Calculated properties

AuAg3In2 (space group P3m1), Mg substituting for Ag (site 4 of 6), 1 in 24 by DFT-HSE06 -> D(E) averaged from about 0.4 eV below to about 0.4 eV above E_F 0.292 states/eV per atom
trigonal In3PAs2 (space group P-3m1, no. 164), neutral P vacancy defect (Vac_P), 24 atoms/cell by rMS-RPBEl -> D(E) averaged from about 0.4 eV below to about 0.4 eV above E_F 0.378 states/eV per atom
tetragonal Al4Ni2RhRu (space group P4/mmm, no. 123), Co incorporated on the Ru sublattice (Co_Ru), substitution level 1/4 by DFT-HSE06 -> D(E) averaged from about 0.4 eV below to about 0.4 eV above E_F 0.207 states/eV per atom, near-E_F spin polarization 33.16 %, maximum spin magnetic moment on a single atom 1.572 μB
orthorhombic NiPtCo5Fe5 (space group Imm2, no. 44), neutral Fe vacancy defect (Vac_Fe) (site 4 of 5), 24 atoms/cell by DFT-PBEsol -> D(E) averaged from about 0.4 eV below to about 0.4 eV above E_F 0.862 states/eV per atom, near-E_F spin polarization -44.40 %, net spin magnetisation per cell 42.95 μB, maximum spin magnetic moment on a single atom 2.886 μB
NiHfP2 (space group P4/nmm), neutral C interstitial, 32-atom cell by HSE03 (remark: doubtful: the average over energy may be far from the value at the Fermi level itself, and can even change the other way) -> D(E) averaged from about 0.4 eV below to about 0.4 eV above E_F 0.240 states/eV per atom
trigonal Al6CoGe2 (space group P31m, no. 157) by HISS -> D(E) averaged from about 0.4 eV below to about 0.4 eV above E_F 0.199 states/eV per atom
SrMg2Rh2 (space group I4/mmm) by r²SCAN+rVV10 -> D(E) averaged from about 0.4 eV below to about 0.4 eV above E_F 0.468 states/eV per atom
TaNb3W4 (space group Pmmm) by rMS-RPBEl -> D(E) averaged from about 0.4 eV below to about 0.4 eV above E_F 0.729 states/eV per atom
orthorhombic Sc5Si2Sb (space group Fmmm, no. 69), Lu incorporated on the Sc sublattice (Lu_Sc) (4-fold site), substitution level 1/20 by DFT-r2SCAN -> D(E) averaged from about 0.4 eV below to about 0.4 eV above E_F 1.074 states/eV per atom
MoN (space group P63/mmc), As substituting for Mo (site 1 of 2), 1 in 16 by DFT-HSE06 -> D(E) averaged from about 0.4 eV below to about 0.4 eV above E_F 0.279 states/eV per atom
trigonal Zn8Ti3Hf (space group P3m1, no. 156), neutral Ti vacancy defect (Vac_Ti) (next to 3 Hf, 1 Ti and 12 Zn), 36 atoms/cell by DFT-r2SCAN -> D(E) averaged from about 0.4 eV below to about 0.4 eV above E_F 0.463 states/eV per atom, near-E_F spin polarization -2.35 %, net spin magnetisation per cell 13.53 μB, maximum spin magnetic moment on a single atom 1.365 μB
hexagonal Sc2AsSb (space group P63/mmc, no. 194), Bi incorporated on the Sb sublattice (Bi_Sb), substitution level 1/8 by DFT-PBEsol (remark: doubtful) -> D(E) averaged from about 0.4 eV below to about 0.4 eV above E_F 0.313 states/eV per atom
GaMo2C MAX phase, Ag incorporated on the Mo sublattice (Ag_Mo), with 6.25% silver by DFT-PBEsol -> D(E) averaged from about 0.4 eV below to about 0.4 eV above E_F 0.543 states/eV per atom
MgSc4C2S (space group P-6m2), neutral S vacancy, 32-atom cell by r²SCAN+rVV10 -> D(E) averaged from about 0.4 eV below to about 0.4 eV above E_F 0.549 states/eV per atom
rhombohedral Pd3Se4 (space group R-3m, no. 166) by rMS-RPBEl -> D(E) averaged from about 0.4 eV below to about 0.4 eV above E_F 0.373 states/eV per atom
rhombohedral GaZn2CuY4 (space group R-3m, no. 166), Mg incorporated on the Zn sublattice (Mg_Zn), substitution level 1/8 by DFT-r2SCAN -> D(E) averaged from about 0.4 eV below to about 0.4 eV above E_F 0.739 states/eV per atom
tetragonal NiCoY2B2N2 (space group P-4m2, no. 115), neutral antisite Co on the N sublattice (Co_N), 32 atoms/cell by DFT-r2SCAN -> D(E) averaged from about 0.4 eV below to about 0.4 eV above E_F 0.332 states/eV per atom
monoclinic PdNb11Se16 (space group Pm, no. 6) by DFT-PBEsol -> D(E) averaged from about 0.4 eV below to about 0.4 eV above E_F 0.406 states/eV per atom
cubic AlPd (space group P213, no. 198), Mg incorporated on the Pd sublattice (Mg_Pd), substitution level 1/16 by N12 -> D(E) averaged from about 0.4 eV below to about 0.4 eV above E_F 0.195 states/eV per atom
ScMn2Al5 (space group I4/mmm) by DFT-r2SCAN -> D(E) averaged from about 0.4 eV below to about 0.4 eV above E_F 0.420 states/eV per atom, near-E_F spin polarization -21.93 %, maximum spin magnetic moment on a single atom 3.163 μB
Nb4AlC3 (space group P63/mmc) by DFT-HSE06 -> D(E) averaged from about 0.4 eV below to about 0.4 eV above E_F 0.252 states/eV per atom
A15 Mo3Ge (space group Pm-3n) by optB88-vdW -> D(E) averaged from about 0.4 eV below to about 0.4 eV above E_F 0.517 states/eV per atom
tetragonal AlCuNi2 (space group I4/mmm, no. 139) by DFT-HSE06 -> D(E) averaged from about 0.4 eV below to about 0.4 eV above E_F 0.233 states/eV per atom
monoclinic MoZrTi2Se8 (space group C2/m, no. 12) by rVV10 -> D(E) averaged from about 0.4 eV below to about 0.4 eV above E_F 0.468 states/eV per atom, near-E_F spin polarization 18.88 %, maximum spin magnetic moment on a single atom 1.176 μB
tetragonal CuAgSrSi2 (space group I-4m2, no. 119), Pt incorporated on the Ag sublattice (Pt_Ag), substitution level 1/5 by DFT-r2SCAN -> D(E) averaged from about 0.4 eV below to about 0.4 eV above E_F 0.331 states/eV per atom
In3Se2 (space group R-3m) by DFT-r2SCAN -> D(E) averaged from about 0.4 eV below to about 0.4 eV above E_F 0.255 states/eV per atom
orthorhombic CoMnGe (space group Cmcm, no. 63) by N12 -> D(E) averaged from about 0.4 eV below to about 0.4 eV above E_F 0.904 states/eV per atom, near-E_F spin polarization -19.19 %, maximum spin magnetic moment on a single atom 2.774 μB; vs experimental value: CoMnGe (hexagonal Ni2In-type, P63/mmc): ordered moment 2.4 μB (for Mn, NMR)
anti-ThCr2Si2-type BiLa2O2, Nb incorporated on the La sublattice (Nb_La), with 10% niobium by DFT-PBEsol -> D(E) averaged from about 0.4 eV below to about 0.4 eV above E_F 0.298 states/eV per atom
cubic Cu3W4YO12 (space group Im-3, no. 204) by EV93 -> D(E) averaged from about 0.4 eV below to about 0.4 eV above E_F 0.466 states/eV per atom
tetragonal CuAgK2F6 (space group I4/mmm, no. 139) by mTASK -> D(E) averaged from about 0.4 eV below to about 0.4 eV above E_F 0.319 states/eV per atom
Sr2Au6Zn3 (space group R-3c), neutral Zn vacancy, 44-atom cell by DFT-PBEsol -> D(E) averaged from about 0.4 eV below to about 0.4 eV above E_F 0.347 states/eV per atom
tetragonal InNbMg2 (space group P4/mmm, no. 123), neutral In vacancy defect (Vac_In), 32 atoms/cell by HISS -> D(E) averaged from about 0.4 eV below to about 0.4 eV above E_F 0.348 states/eV per atom